TiPdGe in P-62m by r²SCAN → lattice constant a 6.593 Å, unit-cell edge length c 3.716 Å, theoretical density 8.080 g/cm³, average nearest-neighbor distance 2.562 Å, Pd–neighbour distance averaged over the 4 closest atoms 2.502 Å; vs measured: a = 6.603, c = 3.7 Å (X-ray diffraction)